1. W2Mo2Se3Te5 in P3m1, +0.8% biaxial strain in the (0001) plane: rev-vdW-DF2 volume per atom 23.8 Å^3/atom
2. Ca2TiSbO6 in P4/mmm: SevenNet-0 (machine-learned potential) volume per atom 13.0 Å^3/atom
3. Sc2Ge3Te6 in R3m, -1% biaxial strain in the (0001) plane: rev-vdW-DF2 volume per atom 28.2 Å^3/atom
4. NbW2MoS8 in P3m1: PBE+D3(BJ) volume per atom 17.6 Å^3/atom
5. CrMnSbO6 in P42nm: PBE+U volume per atom 10.8 Å^3/atom
6. Si2GeSn in R3m, -3.6% biaxial strain in the (0001) plane: GFN1-xTB (tight binding) volume per atom 23.5 Å^3/atom
7. zinc-blende CdTe in F-43m, +0.5% uniaxial strain along [001]: DFT-PBE volume per atom 36.4 Å^3/atom [measured: unstrained CdTe (F-43m): volume 34.01 Å³/atom (diffraction)]
8. Fe2Mo in P63/mmc: DFT-PBE (remark: doubtful) volume per atom 12.2 Å^3/atom
9. Si5Ge3Sn2 in R3m: GFN1-xTB (tight binding) volume per atom 24.6 Å^3/atom
10. MnNiF4 in Cmmm: PET-OMat-S (machine-learned potential) volume per atom 12.6 Å^3/atom
11. C3Si in P-4m2: DFT-PBEsol volume per atom 7.9 Å^3/atom
12. PtIrGeSi in Pmn21, -2% uniaxial strain along [010]: DFT-PBEsol volume per atom 15.0 Å^3/atom
13. ZrAl5C6 in C2/m: DFT-r2SCAN volume per atom 10.3 Å^3/atom
14. SrLa in Cmmm: PET-MAD-S 1.6 (machine-learned potential) volume per atom 42.6 Å^3/atom
15. Al2PAs in R3m, +1.5% biaxial strain in the (0001) plane: GFN1-xTB (tight binding) volume per atom 21.9 Å^3/atom
16. Ba2MnMoO6 in Fm-3m, +3% biaxial strain in the (001) plane: DFT-PBEsol volume per atom 13.4 Å^3/atom [measured: unstrained Ba2MnMoO6 (Fm-3m): volume 13.62 Å³/atom (diffraction)]
17. CsCl-type TlI in Pm-3m: rev-vdW-DF2 volume per atom 37.2 Å^3/atom [measured: volume 36.99 Å³/atom (diffraction)]
18. Cd2Zn3S4Se in R3m: DFT-r2SCAN volume per atom 22.5 Å^3/atom
19. rhombohedral barium titanate in R3m: BLYP volume per atom 14.1 Å^3/atom [measured: volume 12.85 Å³/atom (diffraction)]
20. SrBi2TiO6 in R32: BLYP volume per atom 17.9 Å^3/atom
21. TiSiO4 (titanium orthosilicate) in C2: SevenNet-l3i5 (machine-learned potential) volume per atom 19.1 Å^3/atom
22. Ag (silver) in Fm-3m: DFT-r2SCAN volume per atom 17.4 Å^3/atom [measured: volume 17.05 Å³/atom (293 K, diffraction)]
23. LaScB2S6 in R-3: revTPSS volume per atom 22.1 Å^3/atom
24. Cu2SnO4 in Fd-3m: SevenNet-l3i5 (machine-learned potential) volume per atom 11.8 Å^3/atom
25. InP3O9 (indium metaphosphate) in Cc, -0.5% biaxial strain in the (001) plane: DFT-r2SCAN volume per atom 13.2 Å^3/atom [measured: unstrained InP3O9 (Cc): volume 13.12 Å³/atom (diffraction)]
26. Zn4S3Te in Cm, -3% biaxial strain in the (001) plane: DFT-r2SCAN volume per atom 20.9 Å^3/atom
27. PdMg in P4/mmm: DFT-PBE volume per atom 16.5 Å^3/atom [measured: PdMg (Pm-3m): volume 15.19 Å³/atom (diffraction)]
28. MgBi in P-6m2, -1% biaxial strain in the (0001) plane: DFT-PBEsol volume per atom 26.5 Å^3/atom
29. MnS (manganese sulfide) in Cmc21, -1.5% uniaxial strain along [100]: PET-OMat-S+D3(BJ) (machine-learned potential) volume per atom 21.5 Å^3/atom [measured: unstrained MnS (F-43m): volume 21.95 Å³/atom (diffraction)]
30. Ti2TaW3 in P3m1, -0.8% biaxial strain in the (0001) plane: DFT-PBEsol volume per atom 15.9 Å^3/atom
31. Hf2ZrCN2 in P-3m1, +2% uniaxial strain along [0001]: DFT-PBEsol volume per atom 11.9 Å^3/atom
32. TaCrN2 in P3m1: DFT-PBE volume per atom 11.8 Å^3/atom